DFT results

SbGaSe2Te (space group Cm) | PBE+D3(BJ) | average volume per atom: 26 Å³/atom
Cs2YAuCl6 (space group Fm-3m) | PBE | average volume per atom: 32 Å³/atom
MgCd2Zn3O6 (space group Cm) | MACE-MPA-0 (machine-learned potential) | average volume per atom: 14 Å³/atom
Pd3Ni3GeSi2 (space group P-6), +1% biaxial strain parallel to (0001) | SevenNet-l3i5 (machine-learned potential) | average volume per atom: 13 Å³/atom
2H-SnS2, under 3 GPa | PBE+D3(BJ) | average volume per atom: 21 Å³/atom
Ga2HfZrP4F2 (space group Imm2), under 2 GPa | PBEsol | average volume per atom: 18 Å³/atom
PbGePBr (space group Pmn21) | rev-vdW-DF2 | average volume per atom: 26 Å³/atom
cubic Cs2AgSbCl6, -1.5% biaxial strain parallel to (001) | PBEsol | average volume per atom: 29 Å³/atom; vs experiment: unstrained Cs2AgSbCl6 (Fm-3m): volume = 30.32 Å³/atom (213 K, diffraction)
WTaCAl (space group R3m) | PW91 | average volume per atom: 14 Å³/atom
hcp La (space group P63/mmc), -1.6% biaxial strain in the (0001) plane | revPBE+D3(BJ) | average volume per atom: 36 Å³/atom; vs experiment: unstrained La (Fm-3m): volume = 37.30 Å³/atom (diffraction)
Sn2GeTe3 (space group P-3m1), -2% biaxial strain parallel to (11-20) | PET-MAD-S 1.6 (machine-learned potential) | average volume per atom: 30 Å³/atom
HfTi3O8 (space group Cm), +3.6% biaxial strain in the (001) plane | PBEsol | average volume per atom: 13 Å³/atom
NbW2CN2 (space group P3m1) | PBE | average volume per atom: 11 Å³/atom
IrCo2 (space group P-3m1), [0001] axis strained uniaxially by +1.2% | LDA (remark: not the ground state) | average volume per atom: 12 Å³/atom
AuAgZn2 (space group Fm-3m) | r2SCAN+D3(BJ) | average volume per atom: 15 Å³/atom; vs experiment: volume = 15.60 Å³/atom (diffraction)
2H-Si | SCAN | average volume per atom: 20 Å³/atom; vs experiment: Si (Fd-3m): volume = 20.02 Å³/atom (298 K, diffraction)